Simulation summary

Formula & Symmetry & System & Theory & Remark & Result & expt. \\
\hline
SmBiO3(0001) surface & #148 & - & r2SCAN & - & surface energy 0.2 J/m2 & - \\
CaBeBCN & Fmmm & temperature: 300 & Boltzmann equation in PET-MAD, on a structure that the potential relaxed and DFT didn't & - & share of the lattice thermal conductivity that is tunnelling between modes at 300 K by the Boltzmann equation in a learned potential 2.36 %; share of the heat-carrying phonons' scattering that is by four-phonon collisions at 300 K by the Boltzmann equation in a learned potential 11.3 %; free path beyond which half of the heat is carried at 300 K by the Boltzmann equation in a learned potential 16.1 nm; lattice thermal conductivity along a at 300 K by the Boltzmann equation in a learned potential 29.17 W/(m K); lattice thermal conductivity along b at 300 K by the Boltzmann equation in a learned potential 20.54 W/(m K); lattice thermal conductivity along c at 300 K by the Boltzmann equation in a learned potential 7.48 W/(m K) & - \\
Ta3V5O15 & P-1 & - & r²SCAN+U & - & volume 11 Å³/atom & - \\
WSbI(21-30) surface & #186 & - & r²SCAN+rVV10 & - & surface energy 0.4 J/m2 & - \\
Mo3S4 & #148 & - & r2SCAN & - & density 5.11 g/cm³; energy above competing phases 51 meV/atom; cohesive energy 4.89 eV/atom; states at Fermi level 0.58 per eV per atom & density 5.2 g/cm³ (X-ray density from lattice parameters) \\
BeSe & P63mc & - & HSE06 & - & magnetic moment 0.0 μB/atom & - \\
chalcopyrite LiGaTe2 & - & - & r²SCAN+rVV10 & - & change of the mean refractive index with pressure 12.46 10⁻³ per GPa; largest stress-optic coefficient 47.55 per TPa; largest acousto-optic figure of merit for longitudinal sound 11.70 10⁻¹⁵ s³/kg; largest Brillouin figure n⁷p²/ρv 283.3 10⁻⁹ m² s/kg & - \\
CsLuHgTe3 & #63 & - & HSEsol & - & static dielectric constant 13 & - \\
zircon-type ZrSiO4 & - & - & HSE06 & - & theoretical band gap 6.5 eV & band gap 6.5 eV (body-centred tetragonal, approximate experimental value) \\
Li3Pd4Be16Al & #160 & - & r2SCAN & - & resistivity at 300 K of a square wire 8 nm wide in r2SCAN, with any correction for spin-orbit coupling 52.3 μΩ cm; Drude lifetime of the electrons at 300 K in r2SCAN, with any correction for spin-orbit coupling 23.8 fs; phonon-limited resistivity at 77 K by Ziman's formula in r2SCAN, with any correction for spin-orbit coupling 1.70 μΩ cm; plasma energy in r2SCAN, with any correction for spin-orbit coupling 2.80 eV; rise of the phonon-limited resistivity with temperature at 300 K 0.487 % per K; ratio of the highest to the lowest resistivity by direction in r2SCAN, with any correction for spin-orbit coupling 1.02 & - \\
BeInAsTe & #160 & - & r²SCAN+rVV10 & - & formation energy -0.4 eV/atom & - \\
SrOs2RhIrB4 & #3 & - & r2SCAN & - & formation energy -0.4 eV/atom & - \\
KHf2SbSe6 & #162 & temperature: 600, bands: hse06, doping: 21 & r²SCAN's bands fitted to HSE06's (with spin-orbit coupling) & - & band gap of the bands used, in HSE06 with spin-orbit coupling, negative for an overlap 2.09 eV & - \\
MgMo2O7 & P21/c & - & r²SCAN+U & - & volume 16 Å³/atom & volume 15.68 Å³/atom (diffraction) \\
ScTaMn3Co & P213 & - & r2SCAN & - & bulk modulus 127 GPa & - \\
MgZn3O4 & Pmn21 & - & HSE06 & - & theoretical band gap 3.2 eV & Mg0.25Zn0.75O (alloy, wurtzite, P63mc): band gap 3.8 eV (film, 300 K, optical absorption) \\
ordered Ga0.5Al0.5GeSi2Te & #166 & - & r²SCAN+rVV10 & - & density 4.13 g/cm³; energy above competing phases 16 meV/atom; cohesive energy 4.08 eV/atom & - \\
YAuO2 & #166 & - & r2SCAN & - & density 8.00 g/cm³; energy above competing phases 60 meV/atom; cohesive energy 5.75 eV/atom & - \\
Sr5Ru2O9 & #139 & - & r2SCAN & - & shear modulus 75 GPa; Young's modulus 191 GPa & - \\
Tl4TiSnO6 & #14 & - & r²SCAN+U & - & magnetic moment 0.0 μB/atom & - \\
Be2B2O5 & #8 & - & r2SCAN & - & density 3.05 g/cm³; energy above competing phases 84 meV/atom; cohesive energy 6.48 eV/atom & - \\
InAs(1 1 0) surface & - & - & r²SCAN+rVV10 & - & ionization potential 5.1 eV & ionisation energy 5.31 eV (single crystal, (110) face, 2.5e+15 carriers per cm³, 300 K, photoelectric emission) \\
NaSrAlTiO5 & #5 & - & r2SCAN & - & theoretical band gap 3.0 eV & - \\
ZnPt2O5 & #31 & - & HSE06 & - & volume 11 Å³/atom & - \\
LaCu9Zn4 & #140 & - & r2SCAN & - & resistivity at 300 K of a square wire 8 nm wide in r2SCAN 35.2 μΩ cm & - \\
Sr2Pr3As4Br & P63/mmc & temperature: 300 & r²SCAN+rVV10 & without scattering by electrons & lattice thermal conductivity in its best direction at 300 K by the Boltzmann equation in r2SCAN 4.41 W/(m K); mean lattice thermal conductivity with one isotope of each element at 300 K by the Boltzmann equation in r2SCAN 3.41 W/(m K); lattice thermal conductivity along a at 300 K by the Boltzmann equation in r2SCAN 4.41 W/(m K); lattice thermal conductivity along b at 300 K by the Boltzmann equation in r2SCAN 4.41 W/(m K); lattice thermal conductivity along c at 300 K by the Boltzmann equation in r2SCAN 1.33 W/(m K) & - \\
Sb3AsSe5S & #156 & - & HSE06 with spin-orbit coupling & - & theoretical band gap 0.4 eV & - \\
Ba3Ti3H2O7 & #123 & - & r2SCAN & - & theoretical band gap 0.0 eV & - \\
AgNiCoO4 & #62 & - & r2SCAN & - & magnetic moment 0.0 μB/atom & - \\
ordered Mg0.25Cd0.5Zn0.25Sb & #4 & - & r2SCAN & - & shear modulus 23 GPa; Young's modulus 60 GPa & - \\
Ba3PbO & #194 & temperature: 300, bands: hse06, doping: 20 & Boltzmann transport with scattering in proportion to the density of states (r²SCAN's bands fitted to HSE06's, with spin-orbit coupling) & - & Seebeck coefficient with 10²⁰ electrons per cm³ at 300 K, with scattering in proportion to the density of states -38 μV/K; Seebeck coefficient with 10²⁰ holes per cm³ at 300 K, with scattering in proportion to the density of states 6 μV/K & - \\
behierite (TaBO4) & - & - & r2SCAN & - & highest zone-centre line's slope with pressure 4.46 cm⁻¹ per GPa; highest zone-centre line's Grüneisen parameter 1.31; highest Raman-active line's slope with pressure 4.46 cm⁻¹ per GPa; least Grüneisen parameter of a zone-centre line above 50 cm⁻¹ -4.50; bulk modulus under hydrostatic pressure 295 GPa; highest vibration at Γ, without the longitudinal shift 1004 cm⁻¹ & - \\